First-principles data

* BeCu2I4 (space group I-42m): r2SCAN atomic volume 29.7 A^3/atom
* HfNbTaTiC4 (space group P-1): r2SCAN atomic volume 11.2 A^3/atom
* BiPOS2 (space group P4/nmm), pressure: 2 GPa: r2SCAN+D3(BJ) atomic volume 17.5 A^3/atom
* CeAu2Ga2 (space group I4/mmm): OFR2 atomic volume 19.9 A^3/atom
* Sc3YN2 (space group P63/mmc), pressure: 6 GPa: PBEsol atomic volume 15.5 A^3/atom
* Zr2TiGe2 (space group P4/mbm): PBEsol atomic volume 17.9 A^3/atom
* FeIrSe3 (space group Cmc21): PBEsol atomic volume 16.7 A^3/atom
* Ge7Si6C (space group R3m), pressure: 4 GPa: PBEsol atomic volume 19.0 A^3/atom
* elemental rhodium (Rh), +1% equibiaxial strain in (110): MEAM (force field) atomic volume 13.9 A^3/atom; vs experiment: unstrained Rh (Fm-3m): volume = 13.75 Å³/atom (diffraction)
* Sc3Hf2N4 (space group R-3m), +1% uniaxial strain along [0001]: PBEsol atomic volume 12.7 A^3/atom
* ZnSnSCl2 (space group Cmcm), -1.6% [001] uniaxial strain: r2SCAN+rVV10 atomic volume 22.2 A^3/atom
* tantalum trialuminide (TaAl3) (space group Fm-3m): EAM (force field) atomic volume 18.2 A^3/atom; vs experiment: TaAl3 (I4/mmm): volume = 15.75 Å³/atom (293 K, diffraction)
* Mn2FeNi2CoAl2 (space group P-4m2): PET-OMat-S (machine-learned potential) atomic volume 11.8 A^3/atom
* Ga4NAs2Sb (space group R3m): r2SCAN atomic volume 21.3 A^3/atom
* stishovite (SiO2) (space group P42/mnm): CHGNet 0.3.0 (machine-learned potential) atomic volume 8.0 A^3/atom; vs experiment: volume = 7.75 Å³/atom (diffraction)
* Mg5HgSTe5 (space group Pmm2): HSE06 (remark: doubtful: two programs disagree under PBEsol) atomic volume 31.8 A^3/atom